Y2Sc2GaN5 in Immm was studied in HSE06, where its calculated E$_g$ equals 1.53 eV. trigonal SrCaNBr in P$\bar{3}$m1, no. 164 (keeping the SrCaNI lattice) was studied in SG4, where its calculated E$_g$ equals 1.74 eV. paramontroseite VO$_2$ (+2% biaxial (001) strain at constant perpendicular cell length) was studied in LDA, where its magnetic moment equals 0.33 Bohr magnetons per atom. tetragonal Rb$_2$AsCl$_5$ in I4mm, no. 107 was studied in PBEsol+D3(BJ), where its calculated E$_g$ equals 3.17 eV. cubic barium titanium manganese oxide Ba$_2$TiMnO$_6$ in Fm$\bar{3}$m, no. 225 was studied in PBEsol+U (remark: not the ground state), where its largest local spin magnetic moment μ$_{spin}$ equals 3.028 μ_B. Within WC, rhombohedral intermetallic Mo$_2$Ru$_4$CuAl in R$\bar{3}$m, no. 166 is found to have a calculated E$_g$ of 0.00 eV. Within r2SCAN, wurtzite HgS (remark: without LO-TO splitting) is found to have a highest optical phonon frequency at Γ of 282 cm^-1. When HgS (P3121) is measured, the highest zone-centre phonon is 342 cm⁻¹ (Raman and infrared spectroscopy). Within LDA, β-Sn in I4$_1$/amd, no. 141 (+2% biaxial (110) strain at constant perpendicular cell length) (remark: without LO-TO splitting) is found to have a highest optical phonon frequency at Γ of 127 cm^-1. As measured, unstrained Sn (β-Sn, I41/amd) has a highest zone-centre phonon of 132.5 cm⁻¹ (Γ5 mode, neutron scattering).